Formation energy: theory against experiment

### A15 Mo3Ge
| source | value | notes |
|---|---|---|
| GGA-PBE | -0.153 eV/atom | calculated |
| mBEEF | -0.184 eV/atom | calculated |
| r²SCAN | -0.156 eV/atom | calculated |
| measured | -21 kJ/mol, or -0.0544 eV/atom | formation enthalpy |

### K2PdF6 (P-3m1)
| source | value | notes |
|---|---|---|
| GGA-PBEsol | -2.126 eV/atom | calculated |
| HSE | -2.195 eV/atom | calculated |
| r²SCAN | -2.335 eV/atom | calculated |
| measured | -2040 kJ/mol, or -2.349 eV per atom | formation enthalpy, at 298 K, by solution calorimetry |

### B2 PdCu
| source | value | notes |
|---|---|---|
| HSE | -0.215 eV/atom | calculated |
| GGA-PBE | -0.117 eV/atom | calculated |
| MACE-MPA-0 (machine-learned potential) | -0.125 eV/atom | calculated |
| measured | -25.3 kJ/mol, or -0.131 eV/atom | formation enthalpy |

### vacancy-ordered double perovskite Rb2SnCl6 (Fm-3m)
| source | value | notes |
|---|---|---|
| r²SCAN | -1.757 eV/atom | calculated |
| HSE | -1.58 eV/atom | calculated |
| GGA-PBE | -1.531 eV/atom | calculated |
| measured | -1529 kJ/mol, or -1.761 eV/atom | formation enthalpy, powder, 298 K, solution calorimetry |

### Na2Ca3Si6O16 (P-1)
| source | value | notes |
|---|---|---|
| r²SCAN | -3.064 eV/atom | calculated |
| measured | -8363.8 kJ/mol, or -3.2106 eV/atom | formation enthalpy, 298 K |

### Ni(SCN)2 (C2/m)
| source | value | notes |
|---|---|---|
| DFT-LDA | 0.14 eV/atom | calculated |
| r²SCAN+rVV10 | 0.102 eV/atom | calculated |
| rVV10 | 0.08 eV/atom | calculated |
| measured | 22.8 kcal/mol, or 0.141 eV/atom | formation enthalpy, 298 K |

### Sm(OH)3 (P63/m)
| source | value | notes |
|---|---|---|
| r²SCAN+rVV10 | -2.14 eV/atom | calculated |
| HSE06+D3 | -2.071 eV/atom | calculated |
| measured | -1292 kJ/mol, or -1.913 eV/atom | formation enthalpy, 298.15 K |

### Hg2SO4 (P2/c)
| source | value | notes |
|---|---|---|
| r²SCAN | -1.051 eV/atom | calculated |
| GGA-PBEsol | -1.007 eV/atom | calculated |
| DFT-LDA | -1.181 eV/atom | calculated |
| measured | -741.99 kJ/mol, or -1.0986 eV/atom | formation enthalpy, 298 K |
| measured | -743.1 kJ/mol, or -1.1 eV/atom | formation enthalpy, monoclinic, 298 K |
| measured | -743.09 kJ/mol, or -1.1002 eV/atom | formation enthalpy, 298 K |
| measured | -176.5 kcal/mol, or -1.093 eV/atom | formation enthalpy, 291 K |

### TlF3 (Pnma)
| source | value | notes |
|---|---|---|
| r²SCAN+rVV10 | -2.064 eV/atom | calculated |
| r²SCAN | -2.006 eV/atom | calculated |
| GGA-PBEsol | -1.799 eV/atom | calculated |
| measured | -573.2 kJ/mol, or -1.485 eV/atom | formation enthalpy, 298 K |

### Mg5Ga2 (Ibam)
| source | value | notes |
|---|---|---|
| GGA-PBE | -0.127 eV/atom | calculated |
| DFT-LDA | -0.145 eV/atom | calculated |
| r²SCAN | -0.142 eV/atom | calculated |
| measured | -48.53 kJ/mol, or -0.07185 eV/atom | formation enthalpy, derived from measured fusion and liquid mixing enthalpies, fusion and mixing calorimetry |

### antifluorite Na2S
| source | value | notes |
|---|---|---|
| GGA-PBEsol | -1.072 eV/atom | calculated |
| r²SCAN | -1.284 eV/atom | calculated |
| HSE | -1.172 eV/atom | calculated |
| measured | -365 kJ/mol, or -1.26 eV/atom | formation enthalpy, 298 K, thermochemical tables |
| measured | -372 kJ/mol, or -1.29 eV/atom | formation enthalpy, cubic, 298 K |
| measured | -366.1 kJ/mol, or -1.265 eV/atom | formation enthalpy, cubic, 298 K |
| measured | -389.1 kJ/mol, or -1.344 eV/atom | formation enthalpy, 298 K |

### UGa3 (Pm-3m)
| source | value | notes |
|---|---|---|
| r²SCAN | -0.397 eV/atom | calculated |
| HSE | -0.575 eV/atom | calculated |
| GGA-PBEsol | -0.217 eV/atom | calculated |
| measured | -153 kJ/mol, or -0.397 eV/atom | formation enthalpy, 298.15 K, liquid gallium solution calorimetry |
| measured | -102 kJ/mol, or -0.265 eV/atom | formation enthalpy, Cu3Au type, 298 K, dynamic differential calorimetry |

### ScNi (Pm-3m)
| source | value | notes |
|---|---|---|
| GGA-PBE | -0.509 eV/atom | calculated |
| r²SCAN | -0.466 eV/atom | calculated |
| HSE | -0.496 eV/atom | calculated |
| measured | -89.4 kJ/mol, or -0.4633 eV/atom | formation enthalpy, powder, direct synthesis calorimetry |

### Zr3Al2 (P42/mnm)
| source | value | notes |
|---|---|---|
| a learned potential, on a structure that the potential relaxed and DFT didn't, by a learned potential, on a structure that it relaxed and DFT didn't | -0.43 eV/atom | calculated |
| measured | -245 kJ/mol, or -0.5079 eV/atom | formation enthalpy, tetragonal Al2Zr3 type (tP20), 298 K, solution calorimetry in liquid Al |

### CrSi2-type NbGe2
| source | value | notes |
|---|---|---|
| GGA-PBE | -0.362 eV/atom | calculated |
| r²SCAN-L | -0.269 eV/atom | calculated |
| MACE-MPA-0 (machine-learned potential) | -0.367 eV/atom | calculated |
| measured | -87.1 kJ/mol, or -0.301 eV/atom | formation enthalpy, hexagonal, 298 K, derived from disproportionation temperature and thermodynamic data |

### Ni3TeO6 (R3)
| source | value | notes |
|---|---|---|
| r²SCAN | -1.175 eV/atom | calculated |
| HSE | -1.317 eV/atom | calculated |
| PBE0 | -1.331 eV/atom | calculated |
| measured | -1265 kJ/mol, or -1.311 eV/atom | formation enthalpy, powder, 298 K, transpiration vapour pressure |